First-principles data

[PW91] ordered Cs0.5Rb0.5Cl [P4/mmm, No. 123], S atom occupying a Cl lattice site (S_Cl), 1 of 16 replaced: computed widest gap near the Fermi level = 3.798 eV, computed gap between filled and empty levels = 0.377 eV
[r2SCAN+D3(BJ)-ATM] Ga2AlP2As (11-20) [P3m1, No. 156], t_film = 5.9 Å: computed band gap = 0.7 eV
[rev-vdW-DF2] 2H-SnS2, sheet, 2 layers thick: cleavage energy = 0.3 J/m2
[GGA-PBE] thenardite (Na2SO4) [Fddd], neutral Na interstitial, 42-atom cell, from the pure elements (remark: doubtful: it includes the strain energy of another functional's geometry): defect formation energy = 3.5 eV
[r2SCAN+rVV10] TiSnSe4 [C2/m, No. 12], sheet, 1L (remark: doubtful: it includes the strain energy of another functional's geometry): energy of formation = -0.7 eV/atom
[GGA-PBEsol] diamond-cubic Ge (111) [Fd-3m, No. 227], 9.9 Å layer with hydrogen surface passivation: distance between the film's outermost nuclei other than H = 7.280 Å, shortest distance between two atoms other than H = 2.449 Å
[r²SCAN] Ta3In5 [Im-3m, No. 229] (remark: doubtful: it includes the strain energy of another functional's geometry): energy of mixing from Ta and In in the Im-3m structure = 426.0 meV/atom
[GGA-PBEsol] CrAsBr [R3m]: computed widest gap near the Fermi level = 0.257 eV, computed gap between filled and empty levels = 0.257 eV
[LDA] Co3PdSi4 [R3, No. 146], neutral Co-on-Pd antisite defect (Co_Pd), 32-atom cell, chemical potentials of the pure elements (remark: doubtful: it includes the strain energy of another functional's geometry): defect formation energy = -1.0 eV
[GGA-PBEsol] Si4GeC3 [P-43m, No. 215], N atom occupying a C lattice site (N_C), 1 of 12 replaced: lattice constant a = 4.646 Å, mean distance from the doped site to its 4 nearest neighbours = 1.978 Å, change in volume per atom = -0.547 %
[HSE06@PBE] GeBrI [P3m1], sheet, 2 layers (remark: doubtful): electron affinity = 3.3 eV
[GGA-PBE] Bi2Sb2S3Te3, Ge substituting for Sb (site 1 of 2) in a sheet, 1 in 4: substitution energy = 0.6 eV
[r²SCAN] In3AlS6 [R3], Hg substituting for In (site 1 of 3), 1 in 9 (remark: doubtful: the moment doesn't fit the electron count, so bands are partly filled on this k-mesh): net spin moment of the cell = 0.767 μB, largest spin moment on one atom = 0.127 μB
[r²SCAN] YCu2Ge2 [I4/mmm] (remark: doubtful: it includes the strain energy of another functional's geometry): energy of formation = -0.6 eV/atom
[vdW-DF-C09] CdZn5S5Se [P3m1, No. 156], neutral S vacancy (V_S) (site 5 of 5), 36-atom cell, chemical potentials of the pure elements (remark: doubtful: it includes the strain energy of another functional's geometry): defect formation energy = 3.0 eV
[GGA-PBE] TaSiC2 [P3m1, No. 156], Nb atom occupying a Ta lattice site (Nb_Ta) (site 1 of 2), 1 of 8 replaced: lattice constant a = 3.221 Å, lattice constant c = 11.02 Å, mean distance from the doped site to its 4 nearest neighbours = 2.092 Å, change in volume per atom = -0.015 %
[GGA-PBEsol] MgVAsO6 [Cm] (remark: doubtful: the cell and its end members may not have kept one structure): energy of mixing from MgV2O6 and MgAs2O6 in the C2/m structure = -16.92 meV/atom
[optB88-vdW] FeRu [Fd-3m], (001) surface, 5.5 Å film (remark: not the ground state): work function = 4.6 eV
[EAM (force field)] FePd2Ni4 [C2/m, No. 12] (remark: without LO-TO splitting): top optical phonon = 273 cm-1
[GGA-PBE] In4Sb3P [P-43m], Zn substituting for In, 25% Zn: lattice constant a = 6.329 Å, mean distance from the doped site to its 4 nearest neighbours = 2.624 Å, change in volume per atom = -6.480 %
[GGA-PBE] HfPdBi [I4mm], (110) surface, 14.3 Å film: work function = 3.9 eV
[GGA-PBEsol] LiInS2 (11-20) [R3m, No. 160], t_film = 3.8 Å: computed band gap = 3.0 eV; vs observed: bulk LiInS2 (orthorhombic, Pna21): band gap = 3.57 eV
[rSCAN] K2PdCl4 [P4/mmm, No. 123]: computed band gap = 1.7 eV; vs observed: optical gap = 1.83 eV (single crystal, 8 K, optical absorption)
[GGA-PBEsol] Ge2Bi2Te5 [Cm]: density = 7.112 g/cm³, mean distance to the nearest neighbour = 2.870 Å, lattice constant a = 13.53 Å, lattice constant b = 6.088 Å, lattice constant c = 9.547 Å, β of the conventional cell = 134.5 °; vs observed: Ge2Bi2Te5 (trigonal, P-3m1): density = 7.28 g/cm³ (87 K, calculated from lattice parameters)